Computed values

Within r2SCAN, Mn2Al5Ga [Cmmm] is found to have a formation energy per atom of -0.19 eV atom⁻¹. Within PBEsol, CeNi₂Si₂ [No. 139] is found to have a cell length a of 3.988 Å, a lattice constant c of 9.433 Å, a density of 6.943 g/cm^3, a mean NN distance of 2.455 Å and a minimum atomic pair distance r_min of 2.302 Å. In the lab, it shows a = 4.026, c = 9.556 Å (diffraction). Hf₂Ru(110) [No. 123] (slab thickness = 9.1 Å) was studied in vdW-DF3-opt1, where its density of states within about 0.2 eV of the Fermi energy equals 0.746 states/eV per atom. Within AM05, BaCu₂O₂ [No. 141] is found to have a volume of 16.2 Å^3/atom. As measured, BaCu2O2 (I41/amd) has a volume of 16.48 Å³/atom (diffraction). Within r2SCAN+D3(BJ)-ATM, La₃Pt₂Ge₄(010) [No. 12] (slab thickness = 6.5 Å) is found to have a density of states within about 0.2 eV of the Fermi energy of 0.587 states/eV per atom. The neutral Co vacancy in Sr₂RuCoO₆ [No. 12] (40-atom host supercell) was studied in r2SCAN, where its average outward displacement of the defect's nearest neighbors equals 0.125 Å and its displacement d_max of the most displaced host atom equals 0.135 Å. Within r2SCAN, Mn₃Ga₄(10-11) [No. 166] (slab thickness = 3.5 Å) is found to have an E_vac − EF of 4.10 eV. Within r2SCAN, BaAu₂InBi [No. 119] is found to have a formation energy per atom of -0.58 eV atom⁻¹. LaTaSi₃ [No. 194] was studied in PBEsol (remark: without LO-TO splitting), where its highest optical phonon frequency at Γ equals 479 1/cm. The neutral La vacancy in La₂NiZnO₆ [No. 12] (40-atom host supercell) was studied in HSE06, where its computed E_LUMO − E_HOMO equals 0.000 eV and its maximum spin magnetic moment on a single atom equals 0.699 μB. Within HSE06, Pd substituting for Ru in RuAl₂ [No. 139] (1 out of 16) is found to have a computed largest spacing between adjacent energy levels near the Fermi level of 0.369 eV and a computed E_LUMO − E_HOMO of 0.369 eV. As measured, undoped RuAl2 (Fddd) has a band gap of 0.3 eV (polycrystal, 95% dense, Arrhenius fit of resistivity above 500 K). A sheet of In2TeSe [P-3m1] (2 layers) was studied in HSE06+D3, where its computed minimum direct band gap equals 1.622 eV and its reciprocal of the direction-averaged inverse hole effective mass equals 1.770 m_e. The (10-11) surface of MgRh2Bi4 [R-3m] (7.7 Å film) was studied in HISS, where its density of states within about 0.2 eV of the Fermi energy equals 0.437 states/eV per atom. The neutral Au vacancy in AuAg₂In [No. 139] (36-atom simulation cell, with respect to the elemental phases) was studied in r2SCAN, where its E_form equals 0.77 eV. Within LDA, PtNi₂Ge₄(0001) [No. 166] (slab thickness = 16.9 Å) (remark: doubtful: it includes the strain energy of another functional's geometry) is found to have a surface energy σ of 1.35 J m⁻². N substituting for O (3-fold site) in Mg2WO5 [Cmcm] (1 in 30) was studied in PBEsol, where its total magnetization of the cell equals 1 μB and its maximum spin magnetic moment on a single atom equals 0.528 μB. Within HSE06, Ca₂HfIr₃(10-10) [No. 194] (slab thickness = 4.9 Å) is found to have a computed bandgap energy of 0.00 eV. Within HSE06, Cd substituting for Ag (site 1 of 2) in Rb₂Ag₂GeS₄ [No. 15] (1 out of 8) is found to have a computed largest spacing between adjacent energy levels near the Fermi level of 1.974 eV and a computed E_LUMO − E_HOMO of 0.000 eV. CrPt₅(110) [No. 123] (slab thickness = 3.8 Å) was studied in r2SCAN (remark: doubtful), where its surface energy σ equals 2.08 J m⁻². Within r2SCAN+rVV10, gallium(III) nitride [No. 187] is found to have a volume of 13.1 Å^3/atom. As measured, GaN (P63mc) has a volume of 11.52 Å³/atom (diffraction). A neutral native Y interstitial in Y₂TiPd₉ [No. 123] (24-atom simulation cell, with respect to the elemental phases) was studied in HSE06 (remark: doubtful: it includes the strain energy of another functional's geometry), where its E_form equals 5.59 eV. Cl substituting for O (site 2 of 3) in La₂WO₆ [No. 14] (x_Cl = 4.17%) was studied in AM05, where its total magnetization of the cell equals 1 μB. Within BEEF-vdW, P substituting for Bi in Hf₃Zr₃ZnBi₂ [No. 157] (1 out of 12) is found to have a density of states within about 0.4 eV of the Fermi energy of 0.640 states/eV per atom. Cd substituting for Mg in Mg₂Au₉Ag [No. 123] (1 out of 4) was studied in r2SCAN+rVV10, where its density of states within about 0.4 eV of the Fermi energy equals 0.272 states/eV per atom.